Calculated properties

1. bichromate of potash [C2/c]: r2SCAN meta-GGA incompressibility 24 GPa
2. α-distrontium diphosphate: r2SCAN+rVV10 mean atomic volume 14.2 Å3/atom [observed: volume = 14.34 Å³/atom (diffraction)]
3. ScMn6Ge6 [P6/mmm], (10-10) surface: RPBE specific surface energy 1.35 J/m2
4. ordered Ga₀.₇₅Al₀.₂₅P [I4̄2m], Zn(Ga): derived from HSE06 and from a hydrogen-like model (on r2SCAN's band mass) impurity acceptor level depth, measured from the closest band edge 0.07 eV
5. Nd₂MgZrO₆ [P2₁/c]: r2SCAN meta-GGA (remark: 4f moments left out) total magnetic moment per atom 0.00 μ_B/atom
6. tetragonal BaO2 [I4/mmm], K on Ba's site: the study of a defect (r2SCAN, against HSE06's band edges, with one trapped carrier's self-interaction removed) energy of formation of the defect with the Fermi energy at the gap centre, in the growth limit that favours it -0.38 eV
7. SrZnCo(PO₄)₂ [P1̄]: r2SCAN+U computed Eg (direct) 3.57 eV, computed E_gap with SO coupling 3.55 eV
8. Hf₂Au [I4/mmm], (107) slab: r2SCAN meta-GGA specific surface energy 1.93 J/m2
9. HfTaC₂ [R3̄m], (011̄8) slab: r2SCAN meta-GGA specific surface energy 1.75 J/m2
10. In2Bi [P63/mmc]: DFT-LDA ρ 9.02 g/cm3, energy above the convex hull of competing phases 16 meV/atom, DOS(EF) 0.45 per eV per atom
11. tristrontium aluminate [R3]: HSE06 hybrid DFT computed Eg 5.07 eV [observed: Sr3Al2O6 (Pa-3): band gap = 6.3 eV]
12. tetraindium tritelluride [Pnnm], Pᵢ: the study of a defect (r2SCAN+rVV10, against HSE06's band edges) energy of formation of the defect with the Fermi energy at the gap centre, in the growth limit that favours it 2.30 eV, interstitial formation energy at mid-gap (elemental reference) 1.60 eV